B3 BeTe: theory against experiment

Hole mobility at 300 K
- calculated, PBEsol on HSE06 bands + spin-orbit coupling: 611.7 cm²/(V s)
- measured: 20 cm²/(V s) (zincblende, 298 K)

Thermal expansion at 300 K
- calculated, GGA-PBEsol: 7.332 10⁻⁶/K
- calculated, DFT-LDA: 6.968 10⁻⁶/K
- calculated, PET-OMAD-S (machine-learned potential): 6.991 10⁻⁶/K
- calculated, first-order quasi-harmonic phonons in HSE06+D3 (with r²SCAN's k-mesh correction): 6.6 10⁻⁶/K
- calculated, fully quasi-harmonic phonons in HSE06+D3 (with r²SCAN's k-mesh correction): 6.8 10⁻⁶/K
- calculated, GGA-PBE: 7.961 10⁻⁶/K
- calculated, r²SCAN, quasi-harmonic to first order: 8.4 10⁻⁶/K
- calculated, r²SCAN: 8.4 10⁻⁶/K
- calculated, r²SCAN+rVV10, quasi-harmonic to first order: 8 10⁻⁶/K
- calculated, r²SCAN+rVV10: 8.2 10⁻⁶/K
- measured: 7.66 10⁻⁶/K (zinc blende, 300 K)

Band gap
- calculated, HSE: 2.69 eV
- calculated, G₀W₀@PBE, on the r²SCAN structure: 3.08 eV
- calculated, GW (G₀W₀@PBE): 2.76 eV
- calculated, GW (G₀W₀@PBEsol): 2.69 eV
- calculated, GW (G₀W₀@r²SCAN): 3.26 eV
- calculated, GGA-PBEsol: 1.83 eV
- calculated, PW91: 1.98 eV
- calculated, DFT-LDA: 1.86 eV
- calculated, rVV10: 2.00 eV
- calculated, GW (G₀W₀@LDA): 2.76 eV
- calculated, r²SCAN: 2.38 eV
- calculated, WC+SOC: 1.54 eV
- calculated, mBJ: 2.64 eV
- calculated, Hartree-Fock: 8.11 eV
- measured: 2.8 eV
- measured: 2.7 eV (zincblende)

Direct gap
- calculated, PBE0: 5.15 eV
- calculated, rev-vdW-DF2: 3.64 eV
- calculated, DFT-LDA: 3.57 eV
- calculated, GGA-PBE: 3.63 eV
- calculated, CAM-B3LYP: 7.30 eV
- calculated, GW (G₀W₀@LDA): 4.65 eV
- calculated, TASK: 4.71 eV
- calculated, vdW-DF3-opt2: 3.63 eV
- calculated, GW (G₀W₀@PBEsol): 4.60 eV
- calculated, GW (G₀W₀@r²SCAN): 5.07 eV
- calculated, mBJ: 4.17 eV
- calculated, CAM-B3LYP, on the r²SCAN structure: 7.26 eV
- calculated, HSE: 4.48 eV
- calculated, GGA-PBEsol: 3.59 eV
- measured: 4.2 eV (smallest direct gap)
- measured: 4.1 eV (smallest direct gap, zinc blende, 300 K, optical reflection)

Cohesive energy
- calculated, r²SCAN: 3.5 eV/atom
- calculated, the RPA on formation and cohesion (on r²SCAN's orbitals): 3.27 eV/atom
- calculated, GGA-PBE: 3.44 eV/atom
- calculated, r²SCAN+rVV10: 3.66 eV/atom
- calculated, diffusion Monte Carlo on cohesion (with LDA's fixed nodes): 3.4 eV/atom
- calculated, AFQMC: 3.49 eV/atom
- calculated, AFQMC on cohesion (with the RPA's size correction): 3.498 eV/atom
- measured: 661 kJ/mol, or 3.43 eV per atom (heats of formation)

Density
- calculated, r²SCAN+rVV10: 5.06 g/cm³
- calculated, GGA-PBE: 4.99 g/cm³
- calculated, SCAN: 5.04 g/cm³
- calculated, HSE: 5.07 g/cm³
- calculated, GGA-PBEsol: 5.138 g/cm³
- calculated, HSE06+D3: 5.33 g/cm³
- calculated, DFT-LDA: 5.249 g/cm³
- calculated, r²SCAN: 5.01 g/cm³
- calculated, r²SCANh: 5.03 g/cm³
- calculated, HSEsol: 5.17 g/cm³
- measured: 5.09 g/cm³ (zincblende, calculated (X-ray) density)
- measured: 5.1 g/cm³ (zincblende)